Computed values

PET-OMat-S (machine-learned potential) predicts that Mg<sub>2</sub>NaP<sub>2</sub>Rb (P4mm, No. 99) (remark: without LO-TO splitting) has an ω<sub>max</sub>(Γ) of 342 cm-1.

DFT-PBEsol gives CoGe<sub>2</sub> (cobalt digermanide) (Cmce, No. 64) ((001)-plane biaxial strain: +1.5%, cell clamped out of plane) an average DOS within approximately ±0.4 eV of the Fermi level of 0.481 states/eV per atom, an E<sub>strain</sub> of 6.513 meV per atom and a half-trace of the in-plane stress tensor (compression negative) of 4.777 GPa.

DFT-HSE06 gives AlAu<sub>5</sub>Cd (P4/mmm, No. 123) an average DOS within approximately ±0.2 eV of the Fermi level of 0.289 states/eV per atom.

GW (G0W0 from PBEsol) gives Al<sub>4</sub>InSb<sub>5</sub> (I-4, No. 82) (in the GaAl<sub>4</sub>Sb<sub>5</sub> lattice) a computed energy gap of 1.53 eV.

PET-OMat-S (machine-learned potential) predicts that BiCl<sub>6</sub>MgTl (P312, No. 149) (biaxially strained by -2.4% in the (11-20) plane) has an E<sub>strain</sub> of 2.460 meV per atom and a half-trace of the in-plane stress tensor (compression negative) of -0.510 GPa.

DFT-PBEsol gives MoV (Pm-3m, No. 221) ((1,1) superlattice) a K<sub>0</sub> of 244 GPa.

HISS predicts that AuLiO<sub>2</sub>Te<sub>2</sub>Y<sub>2</sub> (P-4m2, No. 115) (+2.4% [100] uniaxial strain, lateral dimensions fixed) has a lowest ω<sub>opt</sub>(Γ) (< 0 if imaginary) of 29.24 cm-1.

rSCAN gives IrB<sub>2</sub> (iridium diboride) (Pmmn, No. 59) a V/N of 9.6 Å³/atom.

evGW@r2SCAN predicts that B3PAsSb (P3m1) (at 4 GPa) has a computed minimum direct band gap of 2.527 eV.

r2SCAN+D3(BJ) gives 1T-SnSe2 (P-3m1) a κ<sub>L</sub> (⊥ c, 300 K) of 9.766 W/(m·K). Measurements on it find a thermal conductivity of 6.9 W/(m K) (single crystal, in the basal plane, 300 K, laser flash).

DFT-PBEsol predicts that NiAs-type ScTe (P63/mmc) (remark: without LO-TO splitting) has an ω<sub>max</sub>(Γ) of 229 cm-1.

DFT-PBEsol predicts that O<sub>2</sub>RbY (R-3m, No. 166) has a heat of formation of -2.56 eV atom⁻¹.